{"formula": "BaO₆SnSrZr", "sg": "#216", "xc": "MACE-MPA-0 (machine-learned potential)", "ΔHf [eV atom⁻¹]": -2.9}
{"formula": "β-Mg3As2", "sg": "P-3m1", "measured": "Mg3As2 (cubic, Ia-3): formation enthalpy = -421 kJ/mol", "xc": "PW91", "ΔHf [eV atom⁻¹]": -0.7}
{"formula": "HfN₂V", "sg": "#123", "xc": "PW91", "remark": "doubtful: it includes the strain energy of another functional's geometry", "ΔHf [eV atom⁻¹]": -1.5}
{"formula": "Bi2RuAlO6", "sg": "R-3", "xc": "r2SCAN", "remark": "doubtful: it includes the strain energy of another functional's geometry", "ΔHf [eV atom⁻¹]": -1.7}
{"formula": "MgO₃Ti", "sg": "#221", "measured": "MgO3Ti (R-3): formation enthalpy = -1570 kJ/mol, or -3.26 eV/atom (298 K, Kubaschewski's thermochemical tables)", "xc": "MACE-MPA-0 (machine-learned potential)", "ΔHf [eV atom⁻¹]": -2.6}
{"formula": "Ge₂NiPt₃Si₂", "sg": "#6", "xc": "SevenNet-l3i5 (machine-learned potential)", "ΔHf [eV atom⁻¹]": -0.5}
{"formula": "CoNiO₁₂V₄", "sg": "#5", "xc": "PBE+U", "ΔHf [eV atom⁻¹]": -2.1}
{"formula": "SnAl2", "sg": "Pnnm", "xc": "vdW-DF", "remark": "doubtful: it relaxed to a cell whose proportions differ from the given one's by over 8%", "ΔHf [eV atom⁻¹]": 0.2}
{"formula": "TaV2N3", "sg": "P-6m2", "xc": "PET-OMat-S (machine-learned potential)", "ΔHf [eV atom⁻¹]": -1.2}
{"formula": "Ag2NiSe2O6", "sg": "R-3m", "xc": "PBE+U", "ΔHf [eV atom⁻¹]": -1.0}
{"formula": "NbSi₂Zr", "sg": "#47", "xc": "RPBE", "ΔHf [eV atom⁻¹]": -0.4}
{"formula": "Ge₆SSe₃Te₂", "sg": "#8", "xc": "PBEsol", "ΔHf [eV atom⁻¹]": -0.2}
{"formula": "Ag₂AuInNi", "sg": "#160", "xc": "SevenNet-l3i5 (machine-learned potential)", "ΔHf [eV atom⁻¹]": 0.1}
{"formula": "F₂INTi₂", "sg": "#47", "xc": "LDA", "remark": "doubtful: it includes the strain energy of another functional's geometry", "ΔHf [eV atom⁻¹]": -2.3}
{"formula": "Cd₄SSe₂Te", "sg": "#25", "xc": "PBE", "remark": "doubtful: it includes the strain energy of another functional's geometry", "ΔHf [eV atom⁻¹]": -0.6}
{"formula": "VMo2N3", "sg": "P63/mmc", "xc": "PBE", "ΔHf [eV atom⁻¹]": -0.8}
{"formula": "Mo₂SeTe₃", "sg": "#156", "xc": "LDA", "ΔHf [eV atom⁻¹]": -0.4}
{"formula": "ZrTiGe2Si2", "sg": "C2", "xc": "PBE", "ΔHf [eV atom⁻¹]": -0.5}
{"formula": "GaN₂Sc", "sg": "#123", "xc": "PET-OMAD-S (machine-learned potential)", "ΔHf [eV atom⁻¹]": -1.1}
{"formula": "ZrTaSiGe", "sg": "Pmm2", "xc": "PET-OMat-S (machine-learned potential)", "ΔHf [eV atom⁻¹]": -0.4}
{"formula": "CdSn3S3Te", "sg": "Pmm2", "xc": "r2SCAN", "remark": "doubtful: it includes the strain energy of another functional's geometry", "ΔHf [eV atom⁻¹]": -0.4}
{"formula": "Ag₆InSn", "sg": "#123", "xc": "r²SCAN+D3(BJ)", "ΔHf [eV atom⁻¹]": 0.0}
{"formula": "Al₂SSe", "sg": "#187", "case": "P6̄m2 ordered phase, 0% dissimilar pairs", "xc": "r²SCAN+D4", "remark": "doubtful: it includes the strain energy of another functional's geometry", "ΔHf [eV atom⁻¹]": -0.9}
{"formula": "LaNbO₄", "sg": "#115", "xc": "PBE", "ΔHf [eV atom⁻¹]": -2.8}
{"formula": "ScAl3O6", "sg": "Pm", "xc": "PBE", "ΔHf [eV atom⁻¹]": -2.9}
{"formula": "AuCu", "sg": "#221", "measured": "AuCu (phase not stated): formation enthalpy = -4.46 kcal/mol (298.15 K)", "xc": "LDA", "remark": "doubtful: it includes the strain energy of another functional's geometry", "ΔHf [eV atom⁻¹]": 0.0}
{"formula": "SiSn", "sg": "#221", "xc": "LDA", "ΔHf [eV atom⁻¹]": 0.4}
{"formula": "Zr4NbN5", "sg": "R-3m", "xc": "rev-vdW-DF2", "ΔHf [eV atom⁻¹]": -1.8}
{"formula": "GaAl2B3P6", "sg": "P3m1", "xc": "r2SCAN", "ΔHf [eV atom⁻¹]": -0.3}
{"formula": "InGaAl2Sb4", "sg": "P-4m2", "xc": "PBE", "ΔHf [eV atom⁻¹]": -0.1}
{"formula": "ReS₄W", "sg": "#187", "xc": "PET-OMat-S (machine-learned potential)", "remark": "doubtful: it includes the strain energy of another functional's geometry", "ΔHf [eV atom⁻¹]": -0.5}
{"formula": "WTaS4", "sg": "P-6m2", "xc": "r2SCAN", "remark": "doubtful: it includes the strain energy of another functional's geometry", "ΔHf [eV atom⁻¹]": -1.0}